{"compound": "zinc-blende GaSb", "method": "OFR2", "lattice parameter along the a axis [Å]": 6.087, "lab value": "a = 6.12 Å (zincblende, 293 K)"}
{"compound": "cotunnite-type SrH2", "space_group": "Pnma", "method": "BEEF-vdW", "lattice parameter along the a axis [Å]": 6.431, "lattice constant b [Å]": 3.889, "unit-cell parameter c [Å]": 7.374, "lab value": "a = 6.382, b = 3.874, c = 7.322 Å (powder X-ray diffraction, on the paper's own axes)"}
{"compound": "NdGaO3", "space_group": "Pnma", "method": "DFT (PBEsol)", "lattice parameter along the a axis [Å]": 5.530, "lattice constant b [Å]": 7.703, "unit-cell parameter c [Å]": 5.411, "lab value": "a = 5.495, b = 7.687, c = 5.418 Å (diffraction, on the paper's own axes)"}
{"compound": "Tm2S3", "space_group": "Ia-3", "method": "r²SCAN0", "lattice parameter along the a axis [Å]": 12.472, "lab value": "a = 12.489 Å (diffraction)"}